SevenNet-l3i5 (machine-learned potential) gives Ca2CdH6 [I4/mmm, no. 139] (remark: doubtful: it relaxed to a cell whose proportions differ from the given one's by over 8%; without LO-TO splitting) a highest zone-center phonon of 1577 cm-1.
MACE-MPA-0 (machine-learned potential) predicts that Ti2Nb5 [R-3m] (remark: without LO-TO splitting) has a highest zone-center phonon of 220 cm-1.
PET-MAD-S 1.6 (machine-learned potential) gives Nb2MoO8 [Cmm2, no. 35] (remark: without LO-TO splitting) a highest zone-center phonon of 884 cm-1.
PET-OMat-S (machine-learned potential) predicts that Sr2Ti2Sb2OF2 [I4/mmm, no. 139] ((001) biaxial strain, ε = +1.5%) (remark: without LO-TO splitting) has a highest zone-center phonon of 417 cm-1.
MACE-MPA-0 (machine-learned potential) gives Cs2UO2I4 [C2/m, no. 12] (remark: without LO-TO splitting) a highest zone-center phonon of 900 cm-1.
SevenNet-0 (machine-learned potential) predicts that Hg2ZnTe3 [Immm, no. 71] (remark: without LO-TO splitting) has a highest zone-center phonon of 101 cm-1.
PET-OMAD-S (machine-learned potential) predicts that Pb3SSeTe [Imm2, no. 44] (remark: without LO-TO splitting) has a highest zone-center phonon of 171 cm-1.
MACE-MPA-0 (machine-learned potential) gives Ag12Sn2BiP [I4/mmm, no. 139] (remark: without LO-TO splitting) a highest zone-center phonon of 125 cm-1.
LDA predicts that CO2 [Pbcn, no. 60] (remark: without LO-TO splitting) has a highest zone-center phonon of 2474 cm-1. As measured, CO2 (alpha-CO2 (cubic), Pa-3) has a highest zone-centre phonon of 2344 cm⁻¹ (film, 65 K, infrared transmission spectroscopy).
PBEsol predicts that In2AlNAs2 [Imm2, no. 44] (remark: without LO-TO splitting) has a highest zone-center phonon of 423 cm-1.
r2SCAN predicts that KGdSSe [R3m, no. 160] (remark: without LO-TO splitting) has a highest zone-center phonon of 239 cm-1.
PET-MAD-S 1.6 (machine-learned potential) gives GaSiSbN4 [R3, no. 146] (remark: without LO-TO splitting) a highest zone-center phonon of 1193 cm-1.
PET-OMat-S (machine-learned potential) predicts that CoAg3 [Pm-3m, no. 221] (remark: without LO-TO splitting) has a highest zone-center phonon of 177 cm-1.
SevenNet-l3i5 (machine-learned potential) predicts that FePtF6 [R-3] (remark: without LO-TO splitting) has a highest zone-center phonon of 464 cm-1.
MACE-MPA-0+D3(BJ) (machine-learned potential) predicts that ordered Zn0.5Hg0.5S0.25Te0.75 [P3m1, no. 156] (remark: without LO-TO splitting) has a highest zone-center phonon of 259 cm-1.
SevenNet-l3i5 (machine-learned potential) gives UTi2 [Fd-3m, no. 227] (remark: without LO-TO splitting) a highest zone-center phonon of 188 cm-1.
MACE-MPA-0 (machine-learned potential) predicts that YbBiO2 [R-3m, no. 166] (remark: without LO-TO splitting) has a highest zone-center phonon of 557 cm-1.
PBEsol predicts that ordered Ba0.5Sr0.5ZrO3 [R3m, no. 160] (remark: without LO-TO splitting) has a highest zone-center phonon of 819 cm-1.
SevenNet-0 (machine-learned potential) gives Ni2AuSn [Amm2, no. 38] (remark: doubtful: it relaxed to a cell whose proportions differ from the given one's by over 8%; without LO-TO splitting) a highest zone-center phonon of 231 cm-1.
PET-OMat-S (machine-learned potential) predicts that Fe5Al6 [Immm, no. 71] (remark: without LO-TO splitting) has a highest zone-center phonon of 413 cm-1.
PBEsol predicts that CuNb [Pm-3m, no. 221] (using the CuZr cell parameters) (remark: without LO-TO splitting) has a highest zone-center phonon of 105 cm-1.
MACE-MPA-0+D3(BJ) (machine-learned potential) gives SF6 [Im-3m, no. 229] (external pressure of 6 GPa) (remark: without LO-TO splitting) a highest zone-center phonon of 822 cm-1.
SevenNet-l3i5+D3(BJ) (machine-learned potential) gives Na2H4InO4F [P4/nmm] (remark: without LO-TO splitting) a highest zone-center phonon of 3384 cm-1.
SevenNet-l3i5 (machine-learned potential) predicts that Mg2CuAl [P63/mmc] (remark: without LO-TO splitting) has a highest zone-center phonon of 302 cm-1.
SevenNet-0 (machine-learned potential) predicts that TiTaNiSi5 [P4/mmm, no. 123] (remark: without LO-TO splitting) has a highest zone-center phonon of 315 cm-1.
SevenNet-l3i5 (machine-learned potential) gives UWN4 [P4/mmm, no. 123] (+1.5% biaxial (001) strain at constant perpendicular cell length) (remark: without LO-TO splitting) a highest zone-center phonon of 618 cm-1.
PBEsol predicts that La2RhNiB2N2 [P-4m2, no. 115] (remark: without LO-TO splitting) has a highest zone-center phonon of 985 cm-1.
SevenNet-0 (machine-learned potential) predicts that ordered Sc2Sn0.5Si0.5S [I-4m2, no. 119] (remark: without LO-TO splitting) has a highest zone-center phonon of 293 cm-1.
MACE-MPA-0+D3(BJ) (machine-learned potential) gives LuInTe3 [Cmc21] (remark: without LO-TO splitting) a highest zone-center phonon of 175 cm-1.
PET-OMat-S (machine-learned potential) gives Zr2HfCu3 [P4/mmm] (remark: without LO-TO splitting) a highest zone-center phonon of 162 cm-1.
MACE-MPA-0 (machine-learned potential) predicts that ordered Hg0.25Zn0.75S0.5Se0.5 [R3m, no. 160] (remark: without LO-TO splitting) has a highest zone-center phonon of 302 cm-1.
SevenNet-l3i5 (machine-learned potential) gives Sr3NiN2O [P4/mmm] (remark: not the ground state; without LO-TO splitting) a highest zone-center phonon of 652 cm-1.